[SevenNet-l3i5 (machine-learned potential)] HfRhGe in P-62m: energy of formation = -0.89 eV per atom
[r²SCAN] Cu3SbS4 in I-43m: energy of formation = 0.24 eV per atom [lab value: Cu3SbS4 (I-42m): formation enthalpy = -248 kJ/mol (powder, 298 K, EMF)]
[PBEsol] InGa2N3 in Imm2 (remark: doubtful: it includes the strain energy of another functional's geometry): energy of formation = -0.38 eV per atom
[PET-OMat-S (machine-learned potential)] CsYZn8 in C2/m: energy of formation = -0.06 eV per atom
[PET-MAD-S 1.6 (machine-learned potential)] InTaS2Se2, two-dimensional (2D) nanosheet: energy of formation = -0.79 eV per atom
[PBE] YGe2SbTe5 in P3m1 (remark: doubtful: it includes the strain energy of another functional's geometry): energy of formation = -0.45 eV per atom
[PBEsol] Zr5C2As3 in R-3m: energy of formation = -1.00 eV per atom
[PET-OMAD-S (machine-learned potential)] ZrVN2 in P-6m2: energy of formation = -1.35 eV per atom
[BLYP] AlYSc2O6 in R32 (remark: doubtful: it includes the strain energy of another functional's geometry): energy of formation = -3.44 eV per atom
[LDA] stannic oxide in P3_221: energy of formation = -1.62 eV per atom [lab value: SnO2 (P42/mnm): formation enthalpy = -577.6 kJ/mol (298 K)]
[SCAN] TaWCo6 in P-6m2: energy of formation = -0.03 eV per atom
[PET-MAD-S 1.6 (machine-learned potential)] MgZnCu in Imma: energy of formation = -0.23 eV per atom
[MACE-MPA-0 (machine-learned potential)] Ca2TaSnO6 in P4/mmm: energy of formation = -2.58 eV per atom
[SevenNet-l3i5+D3(BJ) (machine-learned potential)] tritellurium dichloride in P2_1/c: energy of formation = -0.38 eV per atom [lab value: formation enthalpy = -154 kJ/mol (298 K, e.m.f. of galvanic cells)]
[PBEsol] Mg2InVO6 in Cc (remark: doubtful: it includes the strain energy of another functional's geometry): energy of formation = -2.23 eV per atom
[PBE] SrFe2ZrO6 in P4/mmm: energy of formation = -1.94 eV per atom
[PBEsol] HfWN2 in P-6m2: energy of formation = -1.00 eV per atom
[PBE] AgZn in R-3m (remark: doubtful: it includes the strain energy of another functional's geometry): energy of formation = -0.01 eV per atom [lab value: AgZn (β-brass (B2), Pm-3m): formation enthalpy = -6.27 kJ/mol (298 K)]
[vdW-DF-cx] HfZrN in Cmmm (remark: doubtful: it includes the strain energy of another functional's geometry): energy of formation = -1.52 eV per atom
[r²SCAN] Ca3Zn2O5 in R-3m (remark: doubtful: it includes the strain energy of another functional's geometry): energy of formation = -2.49 eV per atom
[PBE] rhombohedral KNbO3 in R3m (remark: doubtful: it includes the strain energy of another functional's geometry): energy of formation = -2.54 eV per atom [lab value: KNbO3 (orthorhombic perovskite, Amm2): formation enthalpy = -1336 kJ/mol, or -2.769 eV/atom (powder, 298 K, oxide melt solution calorimetry with thermochemical cycle)]
[PET-OMat-S (machine-learned potential)] Nb2RuC in P6_3/mmc: energy of formation = -0.32 eV per atom
[PBE] Pb2BiTaO6 in Pmm2 (remark: doubtful: it includes the strain energy of another functional's geometry): energy of formation = -1.71 eV per atom
[PBE+U] BaLa3Ni2O8 in Amm2: energy of formation = -2.86 eV per atom
[LDA] Au2Ag in P6_3/mmc (remark: doubtful: it includes the strain energy of another functional's geometry): energy of formation = 0.04 eV per atom
[PBE+U] CoAs3O9 in Cc: energy of formation = -1.49 eV per atom
[PBE+D3(BJ)] ZrSSe in P2_1/m: energy of formation = -1.50 eV per atom
[SevenNet-l3i5 (machine-learned potential)] MgMnBr4, two-dimensional (2D) nanosheet: energy of formation = -1.26 eV per atom
[revPBE] Mg3ZnO4 in P4/mmm (remark: doubtful: it includes the strain energy of another functional's geometry): energy of formation = -2.17 eV per atom
[r²SCAN] In3GaP4 in R3m: energy of formation = -0.38 eV per atom
[PBEsol] Li2TaNbO6 in P4mm: energy of formation = -2.61 eV per atom
[PBEsol] LaBiAl2O6 in P4/nbm: energy of formation = -2.77 eV per atom